crystal & symmetry & case & theory & remark & theoretical direct band gap [eV] & lab value \\
\hline
Si3P4 & P63/m & at 1 GPa & HSE06+D3(BJ) & - & 0.631 & - \\
hexagonal BN & - & +1.6% axial strain in the [1$\bar{1}$00] direction & GW (G₀W₀@PBE) & - & 5.029 & BN (hexagonal (h-BN), P63/mmc): smallest direct gap = 6.4 eV (film, 300 K, photocurrent spectroscopy) \\
Ga$_{7}$P$_{5}$As$_{2}$ & R3m & - & HSE06 & - & 1.930 & - \\
GaAl2BN4 & Cm & - & GW (G₀W₀@PBE) & - & 4.328 & - \\
La$_{2}$GeSiO$_{7}$ & Cm & - & HSE06 & - & 6.070 & - \\
CsBr & Fm$\bar{3}$m & using the CsCl cell parameters & LDA & - & 4.393 & unstrained CsBr (Pm-3m): band gap = 7.3 eV \\
Zn$_{5}$CdS$_{5}$Se & P3m1 & -1% biaxial strain parallel to (11$\bar{2}$0) & HSE06@PBE & - & 2.228 & - \\
In$_{3}$As$_{2}$Sb & P3m1 & - & B3LYP & doubtful: the run may have ended in a false, metastable or unconverged electronic or spin state & 0.407 & - \\
GaScN$_{2}$ & R$\bar{3}$m & using the ScInN$_{2}$ cell parameters & GW (G₀W₀@PBEsol) & - & 2.637 & - \\
cubic perovskite AlYO$_{3}$ & Pm$\bar{3}$m & - & PBEsol0 & - & 5.711 & - \\
InB$_{7}$N$_{8}$ & Cmm2 & pressure: 2 GPa & GFN1-xTB (tight binding) & - & 2.523 & - \\
hexagonal Y$_{2}$O$_{3}$ & P$\bar{3}$m1 & - & HSE06 & - & 6.190 & Y2O3 (cubic, Ia-3): band gap = 5.6 eV \\
MgZnO2 & R-3m & - & HSE06@PBE & - & 4.852 & MgZnO2 (alloy, P63mc): band gap = 4.5 eV (film) \\
WO$_{3}$ & P4/nmm & - & HSE03 & - & 1.418 & WO3 (P21/c): smallest direct gap = 3.5 eV (direct optical gap, photoelectrochemical) \\
NbTaY$_{2}$O$_{8}$ & C2 & - & GGA-PBE & - & 3.872 & - \\
elpasolite Cs2LiYCl6 & Fm-3m & - & HSE06+D3(BJ) & - & 6.376 & band gap = 7.5 eV (estimate from optical spectroscopy) \\
CuPt-ordered InAlP2 & R3m & +2.25% uniaxial strain along [11-20], other dimensions held & LDA & - & 1.057 & Al0.5In0.5P (alloy, F-43m): smallest direct gap = 2.61 eV (film, 6e+17 carriers per cm³, p-type cladding layer in laser structure, photoreflectance) \\
Hf$_{3}$SSe$_{5}$ & P3m1 & pressure: 2 GPa & GW (G₀W₀@PBE) & - & 1.857 & - \\
Ga$_{4}$AsN$_{3}$ & P$\bar{4}$3m & - & r2SCAN0 & doubtful: the k-mesh, or the interpolation on it, may be too coarse & 0.890 & - \\
ZnMgSi$_{2}$N$_{4}$ & P2$_{1}$ & uniaxially strained by -4.5% along [001], zero transverse strain & LDA & - & 4.124 & - \\
AlScN$_{2}$ & Pna2$_{1}$ & (100) in-plane biaxial strain of -2.25%, no out-of-plane cell relaxation & HSE06 & - & 3.651 & - \\
ferroelectric NbLiO$_{3}$ & - & +1.6% axial strain in the [0001] direction & GW (G₀W₀@PBE) & - & 5.020 & unstrained NbLiO3 (R3c): smallest direct gap = 4.12 eV (optical absorption) \\
ZnCaO$_{2}$ & P3m1 & - & B3LYP+D4 & - & 3.693 & - \\
α-SnO & P4/nmm & (001) in-plane biaxial strain of +1.6%, no out-of-plane cell relaxation & revPBE+D3(BJ) & - & 1.807 & unstrained SnO (P4/nmm): smallest direct gap = 2.5 eV \\
TiO$_{2}$ & P3$_{2}$21 & - & GGA-PBEsol & - & 3.516 & TiO2 (anatase, I41/amd): smallest direct gap = 3.5 eV \\
YF3 & Fm-3m & - & GW (G₀W₀@PBE) & - & 9.325 & - \\
3C-SiC & F$\bar{4}$3m & - & GGA-PBE & - & 4.527 & smallest direct gap = 6.0 eV (cubic, 300 K) \\
wurtzite LiF & P6$_{3}$mc & -1% biaxial strain parallel to (11$\bar{2}$0) & GW (G₀W₀@PBE) & - & 12.03 & unstrained LiF (NaCl structure, Fm-3m): band gap = 13.6 eV \\
Bi2O2Se & I4/mmm & -0.8% biaxial strain in the (001) plane & HSE06@PBE & - & 2.258 & - \\
BaBiO2Cl & Cmcm & - & HSEsol & - & 4.421 & band gap = 3.71 eV (powder, UV-vis diffuse reflectance) \\
pyrite-type RuS$_{2}$ & Pa$\bar{3}$ & -4.5% axial strain in the [111] direction & GW (G₀W₀@PBE) & - & 0.811 & unstrained RuS2 (Pa-3): smallest direct gap = 1.85 eV \\
Sr4As2O & I4/mmm & - & LAK & - & 1.763 & - \\